DFT results

PBEsol gives Zn$_{2}$SSe (space group P3m1, trigonal) (remark: without LO-TO splitting) a maximum zone-center phonon frequency (no LO-TO splitting) of 302 1/cm.

PBEsol predicts that delta′-LiAl$_{3}$ (remark: without LO-TO splitting) has a maximum zone-center phonon frequency (no LO-TO splitting) of 369 1/cm.

PET-MAD-S 1.6 (machine-learned potential) gives LiBC (lithium borocarbide) (space group P6$_{3}$/mmc, hexagonal) (at p = 3 GPa) (remark: without LO-TO splitting) a maximum zone-center phonon frequency (no LO-TO splitting) of 1088 1/cm. When LiBC (hexagonal, ordered B-C layers, P63/mmc) at ambient pressure is measured, the highest zone-centre phonon is 1180 cm⁻¹ (infrared reflectivity).

PBEsol gives RuPtAgAl (space group F$\bar{4}$3m, cubic) (remark: without LO-TO splitting) a maximum zone-center phonon frequency (no LO-TO splitting) of 255 1/cm.

PBEsol gives cubic barium fluoride (space group Fm$\bar{3}$m, cubic) (at p = 7.5 GPa) (remark: without LO-TO splitting) a maximum zone-center phonon frequency (no LO-TO splitting) of 288 1/cm. Experiment gives BaF2 (fluorite, Fm-3m) at ambient pressure a highest zone-centre phonon of 240.9 cm⁻¹ (single crystal, 300 K, Raman spectroscopy).

PBEsol gives hexagonal hafnium diboride (at p = 10 GPa) (remark: without LO-TO splitting) a maximum zone-center phonon frequency (no LO-TO splitting) of 860 1/cm.

PET-MAD-S 1.6 (machine-learned potential) predicts that Al$_{4}$P$_{3}$As (space group R3m, rhombohedral) (remark: without LO-TO splitting) has a maximum zone-center phonon frequency (no LO-TO splitting) of 466 1/cm.

SevenNet-0 (machine-learned potential) gives rock-salt hafnium nitride ((001)-plane biaxial strain: +3%, cell clamped out of plane) (remark: without LO-TO splitting) a maximum zone-center phonon frequency (no LO-TO splitting) of 339 1/cm.

WC gives CaCN$_{2}$ (calcium cyanamide) (space group R$\bar{3}$m, rhombohedral) (remark: without LO-TO splitting) a maximum zone-center phonon frequency (no LO-TO splitting) of 2059 1/cm. When it is measured, the highest zone-centre phonon is 2031 cm⁻¹ (powder, IR absorption).

PBEsol gives rock-salt strontium telluride (at p = 4 GPa) (remark: without LO-TO splitting) a maximum zone-center phonon frequency (no LO-TO splitting) of 143 1/cm.

PBEsol predicts that rhombohedral lanthanum gallate (remark: without LO-TO splitting) has a maximum zone-center phonon frequency (no LO-TO splitting) of 696 1/cm.

PBEsol predicts that zinc-blende ZnSe (remark: without LO-TO splitting) has a maximum zone-center phonon frequency (no LO-TO splitting) of 211 1/cm. Experimentally, it has a highest zone-centre phonon of 205 cm⁻¹ (zinc blende, powder, 300 K, Raman scattering).

PBEsol predicts that HgZn2Se2Te (space group P3m1) (remark: without LO-TO splitting) has a maximum zone-center phonon frequency (no LO-TO splitting) of 222 1/cm.

vdW-DF2 predicts that tetragonal barium peroxide (space group I4/mmm, tetragonal) (under biaxial strain of -2.4% in the (001) plane) (remark: without LO-TO splitting) has a maximum zone-center phonon frequency (no LO-TO splitting) of 765 1/cm. Experimentally, unstrained BaO2 (I4/mmm) has a highest zone-centre phonon of 843 cm⁻¹ (powder, Raman).

PBEsol gives TiTaCN (space group P3m1, trigonal) (remark: without LO-TO splitting) a maximum zone-center phonon frequency (no LO-TO splitting) of 747 1/cm.

PET-OMAD-S (machine-learned potential) gives InBN$_{2}$ (space group P$\bar{4}$m2, tetragonal) (remark: without LO-TO splitting) a maximum zone-center phonon frequency (no LO-TO splitting) of 890 1/cm.